Benchmark for Nd(SO4)(OH) (P21/c)

Volume: calculated: DFT-r2SCAN 11.5 Å³/atom | experiment: 11.42 Å³/atom (293 K, diffraction); 11.39 Å³/atom (90 K, diffraction)